Simulation summary

[r2SCAN+U shifted to the HSE06 gap] Ca2V(HPO4)2(PO4)·H2O (space group C2/c): n(0) = 1.65, high-frequency dielectric constant = 2.73, refractive index n (λ = 589 nm) = 1.67, optical birefringence (λ → ∞) = 0.033, birefringence value (Δn) at λ = 589 nm = 0.040, νd = 52
[r2SCAN meta-GGA] O8Ru2Tl (space group C2/m): N(EF) = 0.60 per eV per atom
[r2SCAN+U] nickel tantalate (space group P42/mnm): mean-field critical temperature = 15 K, θCW = -14 K [experiment: Curie-Weiss temperature = -32 K (from the magnetic susceptibility, on a powder)]
[r2SCAN meta-GGA] AlRhTh (space group P-62m): 3p orbital population per Al atom (occupied states) = 2.0, occupied Al 3p band center relative to the Fermi level = -2.63 eV
[r2SCAN meta-GGA] ordered Hf0.5Zr0.5Fe5 (space group Pmmm): m(Hf) = -0.51 μB, m(Zr) = -0.62 μB
[r2SCAN meta-GGA] C2Hf3ScSe2 (space group P3m1) (remark: metallic, and in good metals electrons carry most of the heat): K/G = 1.34, longitudinal elastic wave velocity (vl) = 5.60 km s⁻¹, sound velocity vT (shear mode) = 3.43 km s⁻¹, average acoustic velocity = 3.78 km s⁻¹, Debye temperature θD = 447 K, amorphous limit of the lattice thermal conductivity = 1.1 W/(m·K)
[r2SCAN meta-GGA] Cu4RuSc5 (space group P4/mmm): C11 = 170 GPa, C12 = 74.9 GPa, C13 = 75.7 GPa, C33 = 149 GPa, C44 = 49.2 GPa, C66 = 50.8 GPa
[r2SCAN meta-GGA] RhTa2W (space group P4/mmm): incompressibility = 255 GPa
[r2SCAN meta-GGA] Na3Pu3S8V (space group R-3m): N(EF) = 0.51 per eV per atom
[r2SCAN meta-GGA] Hf6FeSn2 (space group P-62m): average spin moment per Fe atom including induced moments = 0.88 μB
[r2SCAN meta-GGA] BaRuGe2 (space group P21/m): atomic volume = 22.6 Å³ per atom
[r2SCAN meta-GGA] Ag2In9Y3 (space group Immm): average atomic basin volume of yttrium from Bader analysis = 18.8 Å^3, average atomic basin volume of silver from Bader analysis = 22.2 Å^3, average atomic basin volume of indium from Bader analysis = 26.3 Å^3